Calculated properties

Task: estimate the r2SCAN meta-GGA result for Pb<sub>4</sub>C<sub>3</sub>Ge [P-43m, no. 215].
Answer: bulk elastic modulus 71 GPa

In the lab, TaAlO4 (C2/m) shows a volume of 11.73 Å³/atom (diffraction).
Task: estimate the PET-MAD-S 1.6+D3(BJ) (machine-learned potential) result for TaAlO<sub>4</sub> [P-4m2, no. 115].
Answer: volume per atom 9.8 Å³ per atom

Q: What does MACE-MPA-0 (machine-learned potential) give for ordered Ta<sub>0.5</sub>Nb<sub>0.5</sub>Al<sub>3</sub> [C2/m, no. 12]?
A: The volume per atom is 15.3 Å³ per atom.

Q: What does PET-OMat-S (machine-learned potential) give for Cd7SSe3Te3 [Cm]?
A: The lowest zone-center optical phonon frequency (negative if imaginary) is -49.77 cm^-1.